Simulation summary

Q: What does DFT-PBEsol give for MgCdZnSe$_3$ (Cm, No. 8)?
A: The speed of sound (shear waves, polycrystal) is 1.961 km s⁻¹ and the θ$_D$ from elastic constants is 223.2 K.

Q: What does PET-MAD-S 1.6 (machine-learned potential) give for Rh6As3P (Fmm2)?
A: The formation enthalpy is -0.57 eV per atom.

Q: What does DFT-PBEsol give for CdSnGe$_2$P$_4$ (I$\bar{4}$, No. 82)?
A: The formation enthalpy is 0.07 eV per atom.

Task: estimate the DFT-HSE06 result for ordered Cd$_{0.4}$Zn$_{0.6}$Se$_{0.6}$Te$_{0.4}$ (R3m, No. 160).
Answer: formation enthalpy -0.70 eV per atom

Task: estimate the DFT-r2SCAN result for Cu2CdGeTe4 (I-42m) (+0.8% uniaxial strain along [001]).
Answer: lattice parameter a 6.164 angstrom, length of lattice vector c 12.09 angstrom, D$_{calc}$ 5.945 g/cm³, nearest-neighbor distance averaged over all atoms 2.615 angstrom, smallest first-neighbour distance of copper 2.573 angstrom and longest Cu–X distance (X = first-shell neighbor) 2.573 angstrom
In experiments on unstrained Cu2CdGeTe4 (tetragonal, I-42m), a = 6.14 Å (XRD) and the density is 6.05 g/cm³.

Task: estimate the r2SCAN+D3(BJ) result for BF$_2$ (P2$_1$/c, No. 14) (at a pressure of 1 GPa).
Answer: longest F–X distance (X = first-shell neighbor) 1.328 angstrom and ΔV/V$_0$ -6.736 %

Task: estimate the DFT-r2SCAN result for GaAl$_2$P$_3$ (I$\bar{4}$m2, No. 119) (-2% (001) biaxial strain).
Answer: lattice parameter a 3.789 angstrom, length of lattice vector c 16.69 angstrom, D$_{calc}$ 3.003 g/cm³, nearest-neighbor distance averaged over all atoms 2.349 angstrom, smallest first-neighbour distance of gallium 2.348 angstrom and longest Ga–X distance (X = first-shell neighbor) 2.348 angstrom

Q: What does MS0 give for Ca$_2$SnTe$_3$ (Immm, No. 71)?
A: The formation enthalpy is -1.22 eV per atom.

Q: What does HISS give for C15 NaPt$_2$?
A: The average volume per atom is 17.5 Å^3/atom.
Measurements on NaPt2 (Fd-3m) find a volume of 17.45 Å³/atom (diffraction).

Task: estimate the DFT-PBEsol result for LiRhS$_2$ (P$\bar{3}$m1, No. 164).
Answer: average volume per atom 15.3 Å^3/atom

Q: What does DFT-PBEsol give for Li2CaMgBr4Cl2 (P1) (remark: without LO-TO splitting)?
A: The ω$_{max}$(Γ) is 296 cm⁻¹.

Task: estimate the DFT-HSE06 result for PbSiS2Se2 (C2, no. 5).
Answer: calculated bandgap energy 1.31 eV

Task: estimate the AM05 result for ordered K$_{0.5}$Na$_{1.5}$Te (P$\bar{4}$m2, No. 115).
Answer: average volume per atom 35.9 Å^3/atom

Task: estimate the DFT (LDA) result for Zn5S4Te (I-4).
Answer: formation enthalpy -0.81 eV per atom

Task: estimate the TPSSh result for PbZn$_3$Te$_4$ (P$\bar{4}$3m, No. 215).
Answer: calculated bandgap energy 0.50 eV

Task: estimate the DFT-PBEsol result for MgAg2Zn (Fm-3m).
Answer: bulk modulus B$_0$ 92 GPa

Task: estimate the TM result for Cs$_2$SnCl$_4$IBr (I4mm, No. 107).
Answer: electron effective mass m* 0.42 m_e

Task: estimate the AM05 result for YRh2Ga3 (P6/mmm).
Answer: calculated bandgap energy 0.00 eV

Task: estimate the MACE-MPA-0 (machine-learned potential) result for ordered InP$_{0.25}$As$_{0.5}$Sb$_{0.25}$ (R3m, No. 160).
Answer: average volume per atom 30.4 Å^3/atom

Q: What does DFT-r2SCAN give for TiIr$_2$In (P4/mmm, No. 123)?
A: The density of states within about 0.2 eV of the Fermi energy is 0.452 states/eV per atom, the avg. Fermi velocity v$_F$ is 4.378 10⁵ m/s, the unscreened plasma energy averaged over polarisation directions is 4.185 eV, the basal-plane Drude plasma energy ħω_p is 1.887 eV, the intraband plasma energy for polarisation parallel to the c axis is 6.740 eV and the product of resistivity and electron mean free path, averaged over directions is 15.01 10⁻¹⁶ Ω m².

Task: estimate the DFT-PBEsol result for La$_4$NiPt$_3$Si$_4$ (C2, No. 5) (at a pressure of 1 GPa).
Answer: lowest zone-centre optic mode frequency (negative when imaginary) 61.51 cm⁻¹

Q: What does HSE06+D3(BJ) give for Ga$_4$TeS$_3$H$_4$ (P1, No. 1) (remark: doubtful: the cell and its end members may not have kept one structure)?
A: The ΔE$_{mix}$ vs. P1 GaSH and P1 GaTeH is 23.96 meV atom⁻¹.

Q: What does vdW-DF give for RbScSe$_2$ (R$\bar{3}$m, No. 166)?
A: The formation enthalpy is -1.79 eV per atom.

Task: estimate the DFT-PBEsol result for Ag3Te (Pm-3m).
Answer: calculated bandgap energy 0.00 eV